Simulation summary

| Crystal | System | Theory | Cell volume per atom [A^3/atom] | measured |
|---|---|---|---|---|
| tetragonal Ta$_5$Si$_3$ | under biaxial strain of -0.5% in the (110) plane | r²SCAN | 16 | unstrained Ta5Si3 (I4/mcm): volume 15.44 Å³/atom (diffraction) |
| cubic SnK$_2$Br$_6$ | under biaxial strain of +1.6% in the (001) plane | SevenNet-0 (machine-learned potential) | 36 | - |